Computed values

Crystal  Symmetry  System  Method  Calculated lowest direct bandgap [eV]  lab value
Sn3Ti2O10  Cmmm, No. 65  +3% shear strain between [001] and [010]  DFT-r2SCAN  2.095  -
ordered AlAs0.75Sb0.25  Pmm2, No. 25  -2.4% biaxial strain in the (100) plane, other dimensions held  DFT-PBE  0.933  -
GeSi2N4  Imma, No. 74  +1.6% biaxial strain in the (001) plane  HSE06@PBE  2.970  -
LiAsF6  R-3, No. 148  -1.6% biaxial strain in the (0001) plane  PBE0@PBE  9.071  -
K2PdBr4  P4/mmm  -  HSE06@PBE  2.614  optical gap = 1.82 eV (single crystal, 8 K, optical absorption)
AlGa4InN6  P3m1, No. 156  -  DFT-r2SCAN  1.236  -
paraelectric NbLiO3  R-3c, No. 167  -  PBE+rVV10L  2.383  NbLiO3 (R3c): smallest direct gap = 4.12 eV (optical absorption)
SnHfSi2O8  I-4m2, No. 119  -2% biaxial strain in the (110) plane  DFT-PBEsol  3.063  -
CuSbPCl  P3m1  -2.25% biaxial strain in the (0001) plane, other dimensions held  r2SCAN+D3(BJ)  0.933  -
As2Te2ClI  P3m1  -  DFT-HSE06  1.258  -
ilmenite TiSnO3  -  -  r2SCAN+rVV10  1.631  -
Na3SbO3  I-43m, No. 217  at 9 GPa  DFT-PBE  3.138  -
PbTi2SrO6  P4/mmm, No. 123  at 2 GPa  DFT-PBE  1.994  -
Pb2SeTe  R-3m  at 0.5 GPa  AM05  0.601  PbSe0.5Te0.5 (alloy, Fm-3m) at ambient pressure: band gap = 0.3 eV (300 K, optical gap)
Sr2BaCl6  P-6, No. 174  -4.5% biaxial strain in the (0001) plane, other dimensions held  DFT-r2SCAN  5.266  -
ordered AlAs0.5Sb0.5  R3m, No. 160  +0.8% biaxial strain in the (10-10) plane  PBE0@PBE  1.610  -
ZrPbO3  Amm2, No. 38  -0.8% biaxial strain in the (010) plane  DFT-PBE  2.893  -
PbCdSeTe  R3m  -1.5% biaxial strain in the (0001) plane  DFT-r2SCAN  1.244  -
TiRbCsCl6  F-43m, No. 216  -  DFT-r2SCAN  2.537  -
CaSe  Fm-3m  on the lattice of PbSe  DFT-HSE06  3.793  unstrained CaSe (Fm-3m): smallest direct gap = 4.9 eV (at an unstated temperature)
Rb4Si2GeCS2  Cm, No. 8  +1.6% uniaxial strain along [100]  HSE06@PBE  1.706  -
ordered Mg0.25Zn0.75Te  Pmm2, No. 25  -  HSE06@PBE  2.094  Mg0.25Zn0.75Te (alloy, F-43m): band gap = 2.4 eV (UV-vis-NIR transmittance)
GaAl6N7  R3m  -  DFT (LDA)  3.362  -
ordered ZnGe0.25Si0.75N2  P-4, No. 81  -  PBE0@PBE  5.168  -
α-V2O5  Pmmn  +3% biaxial strain in the (100) plane, other dimensions held  DFT-PBE  2.219  unstrained V2O5 (Pmmn): smallest direct gap = 2.3 eV (powder, diffuse reflectance)
zinc-blende GaP  -  -  HSE06@PBE  2.712  smallest direct gap = 2.77 eV (E0 transition)
Na2CO3  C2/m, No. 12  +3% biaxial strain in the (010) plane  GLLB-SC  7.941  -
InSe  -  atomically thin sheet  PBEsol+D3(BJ)  1.952  -
Al2LuYO6  I-42m, No. 121  -  HSE06@PBE  5.654  -
SnTiMg4O8  F-43m, No. 216  +4.5% shear strain between [110] and [001]  GLLB-SC  5.535  -
YGaBN3  P3m1, No. 156  -  DFT-PBE  1.755  -
Zn2TeS  P-4m2  -  DFT-PBE  0.892  -